Crystal, Space group, Case, lab value, Functional, Remark, Result
VMoN2, P-6m2, "(11-20) facet, 4.2 Å thin film", -, GGA-PBEsol, -, mean distance to the nearest neighbour 1.900 Å; distance between the film's outermost nuclei 2.886 Å; shortest distance between two atoms 1.847 Å
Na2MnCl4, Pbam, "(010) facet, 18.1 Å thin film", -, GGA-PBE, -, largest spin moment on one atom 4.465 μB
2H-MoSe2, P63/mmc, "Sb substituting for Mo, 1 in 8", -, rev-vdW-DF2, -, lattice constant a 3.394 Å; lattice constant c 12.83 Å; mean distance from the doped site to its 6 nearest neighbours 2.693 Å; change in volume per atom 3.898 %
ε-Bi2O3, Pccn, "(001) surface, 5.6 Å film", -, GGA-PBE, -, electron affinity 4.89 eV
TaSn2S3Se3, Cm, "ultrathin sheet, 2L", -, PBE+D3(BJ), -, cleavage energy 0.40 J/m²
In2S3, R-3c, "(10-11) facet, 8.2 Å thin film", "bulk In2S3 (β, I41/amd): band gap = 2.1 eV (indirect)", PBE+D3, -, calculated band gap 1.40 eV
ordered Si0.5Ge0.25Sn0.25, R3m, "(11-20) facet, d_slab = 10.2 Å, hydrogen termination", -, GGA-PBEsol, -, calculated smallest direct gap 0.849 eV
WAu, Pm-3m, -, -, TPSS, -, density of states within about 0.4 eV of the Fermi level 1.147 states/eV per atom; energy of mixing from W and Au in the Im-3m structure 788.1 meV/atom
ZrTi5N6, C2/m, -, -, GGA-PBE, -, density of states within about 0.4 eV of the Fermi level 0.426 states/eV per atom
Fe2Pt3Ni, P2/m, -, -, GGA-PBE, -, shortest distance between two atoms 2.659 Å
Ga2Te5, I4/m, -, -, vdW-DF-C09, -, volume 30.7 Å³ per atom
Si3CGe2, I-4m2, "P atom occupying a C lattice site, 1 of 5 replaced", -, DFT-LDA, -, substitution energy -2.27 eV
Cd2HgS2Se, Cm, -, -, HSE06@PBE, -, calculated widest gap near the Fermi level 1.276 eV; calculated gap between filled and empty levels 1.276 eV
Ga4Al4P5As3, P1, "neutral P-on-Al antisite (site 4 of 4), 32-atom cell", -, GGA-PBE, -, calculated gap between filled and empty levels 0.000 eV
Sc2Ta2Al3, Cmmm, "neutral antisite Ta on the Sc sublattice, 28-site supercell, all Δμ = 0 relative to the elemental phases", -, GGA-PBE, doubtful: it includes the strain energy of another functional's geometry, formation energy 0.36 eV
ThRhAl, P31m, "neutral Th vacancy, 27-atom cell", -, r²SCAN, -, density of states within about 0.4 eV of the Fermi level 0.675 states/eV per atom
Ge2Bi3SbTe8, Pm, "ultrathin sheet, 2L", -, DFT-LDA, -, calculated smallest direct gap 0.508 eV
MoPI, P63mc, "ultrathin sheet, number of layers: 1", -, DFT-LDA, doubtful, work function 4.96 eV
ordered In0.5Ga0.5S, R3m, -, -, HSE06@PBE, -, calculated band gap 1.83 eV
ordered Ta0.25Nb0.75Sb, Pmm2, "neutral missing Ta atom, 32-site supercell, all Δμ = 0 relative to the elemental phases", -, GGA-PBEsol, doubtful: it includes the strain energy of another functional's geometry, formation energy 1.36 eV
face-centered cubic Pt, -, "(110) facet, 9.7 Å thin film", work function = 5.4 eV ((110) face), GGA-PBEsol, -, work function 5.32 eV
RbAgHfTe3, P21/m, "(010) facet, 6.2 Å thin film", -, PET-OMat-S (machine-learned potential), -, surface energy 0.33 J/m²
GaTe, R3m, "ultrathin sheet, 2L", -, SCAN, -, mean electron effective mass 0.27 electron masses
A15 Zr3Sn, -, "neutral antisite Zr on the Sn sublattice, 32-site supercell", -, GGA-PBEsol, -, density of states within about 0.4 eV of the Fermi level 1.190 states/eV per atom
Pt2Si, Fmmm, "Ni atom occupying a Pt lattice site, doped at 1 in 16, biaxially strained by +1.2% in the (110) plane", -, GGA-PBE, -, density of states within about 0.4 eV of the Fermi level 0.297 states/eV per atom
ordered ZnSe0.5Te0.5, P3m1, "(11-20) facet, 6.3 Å thin film", "bulk ZnSe0.5Te0.5 (alloy, F-43m): band gap = 2.12 eV", HSE06@PBE, -, calculated smallest direct gap 2.842 eV
Ag2SbPS6, Cm, -, -, PET-MAD-S 1.6 (machine-learned potential), -, bulk modulus 16 GPa
HfSeTe, -, "neutral antisite Te on the Se sublattice in a sheet, 36-atom simulation cell, biaxially strained in-plane by +4.8%, relative to the pure elements", -, WC, doubtful: it includes the strain energy of another functional's geometry, formation energy 0.74 eV
Mo3ReTe8, Pmm2, "Sb atom occupying a Te lattice site (site 4 of 4), 6.25% Sb doping", -, r²SCAN+rVV10, -, lattice constant a 3.567 Å; lattice constant b 13.85 Å; lattice constant c 6.128 Å; mean distance from the doped site to its 3 nearest neighbours 2.751 Å; change in volume per atom -1.475 %
MoPH, P-6m2, "(11-20) facet, 7.6 Å thin film", -, GGA-PBE, -, distance between the film's outermost nuclei 6.709 Å; shortest distance between two atoms 1.741 Å
CdI2-type MgCl2, -, "ultrathin sheet, 3L", -, r²SCAN, -, ionization potential 8.44 eV
cristobalite-type GeO2, P41212, "(100) facet, 7.5 Å thin film", -, GGA-PBEsol, -, electron affinity 4.87 eV